Computed values

Formula, Symmetry, System, Functional, Remark, Result, measured
orthorhombic BaY2CuO5, Pnma, -, RPBE, -, formation energy from the elements -2.5 eV per atom, "formation enthalpy = -2660 kJ/mol (orthorhombic Pnma, 298 K, dissolution calorimetry)"
gamma-tungsten oxide (W18O49), -, -, HSEsol, -, spin moment at the W site 0.07 μB, -
orthorhombic Cd4P2I3, Pbca, geometry optimized at the r²SCAN+rVV10 level, "G0W0 and the Wannier-Mott model, for the lowest exciton, which may be dark or indirect", with the binding by the Wannier–Mott model, calculated optical bandgap 2.45 eV, -
cubic KH, Fm-3m, -, r2SCAN meta-GGA, -, volume 23 A^3/atom, volume = 23.15 Å³/atom (diffraction)
monoclinic Ga4SnS7, Pc, -, HSE06+D3, -, calculated bandgap 3.4 eV, band gap = 3.1 eV (monoclinic)
orthorhombic Bi2ZnB2O7, Pba2, -, PBE+D3, -, volume 12 A^3/atom, "volume = 12.13 Å³/atom (293 K, diffraction)"
wolframite InTaO4, P2/c, -, optB86b-vdW, -, bulk elastic modulus 176 GPa, "bulk modulus = 179 GPa (powder, X-ray diffraction under pressure)"
alpha-quartz-type GaAsO4, -, -, BEEF-vdW, -, bulk elastic modulus 38 GPa, -
eitelite Na2Mg(CO3)2, -, -, BLYP, -, volume 11 A^3/atom, volume = 10.52 Å³/atom (diffraction)
Mo2BC, Cmcm, -, vdW-DF3-opt2, -, volume 10 A^3/atom, -
monoclinic Pr2Te4O11, C2/c, -, r2SCAN0, -, formation energy from the elements -1.9 eV per atom, -
orthorhombic BaMgF4, Cmc2_1, -, B3LYP, -, bulk elastic modulus 60 GPa, "bulk modulus = 60.65 GPa (orthorhombic, 293 K, adiabatic, Hill average of single-crystal constants, ultrasonic pulse)"
rock-salt YbTe, -, -, revPBE+D3, -, bulk elastic modulus 44 GPa, "bulk modulus = 46 GPa (powder, high-pressure X-ray diffraction)"
monoclinic KEuPSe4, P2_1/m, -, LAK, -, volume 30 A^3/atom, "volume = 29.30 Å³/atom (173 K, diffraction)"
B2 PdAl, -, -, "PET-MAD (a learned potential that was trained on r2SCAN), at its own relaxed structure and not DFT's", -, volume 14 A^3/atom, -
RbCuZrSe3, Cmcm, on the r2SCAN+rVV10 structure, DD-RSH-CAM with spin-orbit coupling, -, calculated min. direct gap 1.19 eV, band gap = 0.95 eV (diffuse reflectance)
szomolnokite (FeSO4·H2O), -, -, revPBE, in its own antiferromagnetic order, net magnetic moment μ 0.0 μB per atom, -
β-brass (CuZn), Pm-3m, -, revTPSS, -, stiffness matrix element C33 155 GPa; stiffness matrix element C44 107 GPa; stiffness matrix element C66 107 GPa, "C44 = 82.4 GPa (bcc, single crystal, ordered)"
alpha-Sc, -, -, r2SCAN+D3, -, stiffness matrix element C33 129 GPa; stiffness matrix element C44 36.5 GPa; stiffness matrix element C66 33.7 GPa, "C33 = 106.2 GPa (single crystal, 300 K), C44 = 27.7 GPa (295 K, measured values compiled by Hearmon), C66 = 26.8 GPa (hcp, single crystal, 298 K)"
orthorhombic InVO4, -, -, BLYP, -, calculated bandgap 2.8 eV, -
monoclinic Ag2In2GeSe6, Cc, geometry optimized at the r²SCAN+rVV10 level, G₀W₀@PBE, -, calculated bandgap 1.3 eV, "optical gap = 1.55 eV (single crystal, 300 K)"
Magnéli phase V5O9, P-1, -, rVV10, -, net magnetic moment μ 0.5 μB per atom, -
CaNb2O6, Pbcn, -, vdW-DF3-opt2, -, calculated bandgap 3.7 eV, -
monoclinic Ba2B6O9(OH)4, P2_1, structure relaxed at the r²SCAN level, r2SCANh, -, calculated min. direct gap 6.96 eV, -
rhombohedral Sb2Te3, -, -, rVV10, -, bulk elastic modulus 35 GPa, "bulk modulus = 36.1 GPa (alpha, rhombohedral, powder, equation of state from earlier experiments)"
trigonal BiTeI, P3m1, -, SCAN, -, calculated min. direct gap 1.40 eV, BiTeI (P-3m1): band gap = 0.38 eV
tetragonal Nb5Ge3, -, -, DFT (PBE), -, unit-cell parameter a 10.219 Å; unit-cell edge length c 5.163 Å, "a = 10.165, c = 5.135 Å (tetragonal, X-ray diffraction)"
orthorhombic Ba2YInSe5, Cmc2_1, -, revPBE+D3, -, formation energy from the elements -1.7 eV per atom, -
monoclinic RbBiGeS4, P2_1/c, geometry optimized at the r²SCAN+rVV10 level, G₀W₀@PBE, -, calculated bandgap 2.8 eV, RbBiGeS4 (monoclinic): band gap = 2.23 eV
monoclinic InBr3, C2/m, -, r2SCAN meta-GGA, -, unit-cell parameter a 6.816 Å; b 11.798 Å; unit-cell edge length c 6.942 Å; angle between the a and c axes 108.43 °, "a = 6.646, b = 11.641, c = 6.633 Å (diffraction, on the paper's own axes)"
monoclinic AgAuTe4, P2/c, -, "r2SCAN+D4, Reuss's bound, as under hydrostatic pressure", -, bulk elastic modulus 33 GPa, "bulk modulus = 41.1 GPa (low-pressure monoclinic P2/c, single crystal, 300 K, high-pressure XRD)"
SrGeO3, Pm-3m, -, r2SCANh, -, clamped-ion dielectric permittivity ε(∞) 3.99, -